DFT results

Compound	Space group	System	Theory	Remark	Result	lab value
AuRh	P-6m2	-	r2SCAN	-	average volume per atom 15.8 Å³/atom	-
In2Al2S2TeSe	Pm	-	PBEsol	-	K0 27 GPa	-
Sn4S7Te	R3m	-	PBEsol	-	Voigt–Reuss–Hill shear modulus 24.08 GPa; Young's modulus (Voigt–Reuss–Hill average) 60.00 GPa; elastic stiffness coefficient c11 69.24 GPa; elastic stiffness coefficient c12 21.70 GPa; elastic stiffness coefficient c13 21.49 GPa	-
SrCaW2O8	I-4	-	SCAN+rVV10	-	formation enthalpy -2.91 eV atom⁻¹	-
YMn2Ga2C	P4/mmm	uniaxially strained by -3% along [100]	HSE06	-	magnetic moment per atom 0.95 Bohr magnetons per atom	-
alpha-elemental boron	-	at 7.5 gigapascals	PBEsol	-	K0 246 GPa	B (alpha-B, rhombohedral, R-3m): bulk modulus = 224 GPa (single crystal, single-crystal XRD under pressure)
Y3Ru2In	P4/mmm	(110) biaxial strain, ε = +2%	PBEsol+DMFT	-	largest long-lived d-shell local moment in the paramagnetic state 0.084 μ_B; largest unscreened (instantaneous) d-shell local moment 1.462 μ_B; mass enhancement factor 1.082	-
ordered Cd0.75Zn0.25Se	Cm	-	HSE06	-	formation enthalpy -0.78 eV atom⁻¹	-
HfMoNiSi2	I-4m2	-	HSE06	-	average volume per atom 14.9 Å³/atom	-
MgHfIrIn	F-43m	-	PBEsol	-	CBM effective mass 1.05 m0	-
WRuAl2	Amm2	-	rev-vdW-DF2	-	mean density of states in a window of roughly ±0.2 eV centred on EF 0.739 states/eV per atom	-
ordered PbS0.5Se0.5	I4_1/amd	at 2 gigapascals	PBEsol	without LO-TO splitting	highest optical phonon frequency at Γ 189 cm-1	-
Ag2SiS3	Cc	-3% uniaxial strain along [010], other dimensions held	HISS	-	calculated band gap 3.20 eV	-
Au2GeSiS4	Fmm2	-	r2SCAN	-	direction-averaged hole mass mh (harmonic mean) 0.514 m0	-
Y2HfN	Immm	-	WC	doubtful: it includes the strain energy of another functional's geometry	formation enthalpy -1.01 eV atom⁻¹	-
IrRhPt10	I4/mmm	-	PBEsol+DMFT	-	calculated band gap 0.00 eV	-